Computed values

| formula | symmetry | case | functional | remark | result | experiment |
|---|---|---|---|---|---|---|
| Ba<sub>2</sub>PbCl<sub>6</sub> | Fmm2 | - | HSE | - | calculated energy band gap 4.5 eV | - |
| Lu<sub>3</sub>MgN | Pm-3m | - | r2SCAN+rVV10 | - | mean atomic volume 21 Å3/atom | - |
| BaBeSi | P-6m2 | - | r²SCAN | - | magnetic moment per atom 0.0 Bohr magnetons per atom | - |
| Cd<sub>3</sub>AsI<sub>3</sub> | Pmm2 | - | r2SCAN+rVV10 | - | mean atomic volume 36 Å3/atom | - |
| KCa<sub>4</sub>(BO<sub>3</sub>)<sub>3</sub> | Ama2 | - | GGA-PBEsol | - | mean atomic volume 12 Å3/atom | volume = 11.73 Å³/atom (296 K, diffraction) |
| VMoRuGa | F-43m | wavelength: 633, thickness: 10 | PBEsol, for the best-conducting or the mean polarisation | - | lowest plasmon energy ħω_p (highest-conductivity or averaged polarization) 19.20 eV | - |
| CsAu<sub>3</sub> | P6/mmm | - | r²SCAN | - | ρ 9.19 g/cm3; energy above the convex hull of competing phases 23 meV atom⁻¹; crystal binding energy relative to isolated atoms 2.99 eV per atom; DOS(E<sub>F</sub>) 0.20 per eV per atom | - |
| CaLu<sub>2</sub>C<sub>6</sub> | C2/m | - | r²SCAN | - | magnetic moment per atom 0.0 Bohr magnetons per atom | - |
| Ca<sub>2</sub>MnCdSb<sub>2</sub>F<sub>2</sub> | P-4m2 | - | r²SCAN | - | magnetic moment per atom 0.0 Bohr magnetons per atom | - |
| Os4AlSi3 | Im-3m | - | r²SCAN | - | mean atomic volume 13 Å3/atom | - |
| K<sub>4</sub>PtH<sub>6</sub> | R-3m | - | r²SCAN | - | magnetic moment per atom 0.0 Bohr magnetons per atom | - |
| CsZn4SnAs2 | P4/mmm, no. 123 | - | r²SCAN | - | ρ 5.72 g/cm3; energy above the convex hull of competing phases 34 meV atom⁻¹; crystal binding energy relative to isolated atoms 2.24 eV per atom; DOS(E<sub>F</sub>) 0.10 per eV per atom | - |
| Sr4Al6O11Te | Cm | - | G0W0@r2SCAN | - | calculated difference between the direct and fundamental G0W0 band gaps without excitonic effects 0.41 eV | - |
| strontium hydride chloride | P4/nmm | - | optB86b-vdW | - | magnetic moment per atom 0.0 Bohr magnetons per atom | - |
| Th<sub>4</sub>PdZn | I422 | - | r²SCAN | - | ΔE<sub>f</sub> -0.3 eV per atom | - |
| Ca<sub>3</sub>MgPd<sub>2</sub>Cd<sub>4</sub> | P4/mbm | - | GGA-PBEsol | - | magnetic moment per atom 0.0 Bohr magnetons per atom | - |
| NaAs<sub>4</sub>O<sub>6</sub>Cl | C2/m | - | r2SCAN+rVV10 | - | ΔE<sub>f</sub> -1.4 eV per atom | - |
| NbPt | P4/mmm | - | r²SCAN | - | mean atomic volume 16 Å3/atom | - |
| Mg<sub>2</sub>Zn<sub>2</sub>Ta<sub>2</sub>O<sub>9</sub> | P3c1 | - | r2SCAN+rVV10 | - | mean atomic volume 11 Å3/atom | - |
| SbSiTe3 | R-3, no. 148 | - | optB86b-vdW | - | ρ 5.51 g/cm3; energy above the convex hull of competing phases -38 meV atom⁻¹ | - |
| TiAuAl | P6<sub>3</sub>/mmc | - | r2SCAN, from the optical spectrum | - | Drude plasma frequency 2.86 eV | - |
| Cs<sub>3</sub>Pt<sub>2</sub>Ge<sub>2</sub>Br | Pmmn | - | r2SCAN+rVV10 | - | mean atomic volume 35 Å3/atom | - |
| HfTiN2 | I41/amd | - | r2SCAN, for the best-conducting or the mean polarisation | above a zero of ε1 at 2.85 eV that is too damped to count | lowest plasmon energy ħω_p (highest-conductivity or averaged polarization) 15.72 eV | - |
| SrPd<sub>2</sub>As<sub>2</sub> | I4/mmm | - | GGA-PBEsol | - | mean atomic volume 19 Å3/atom | - |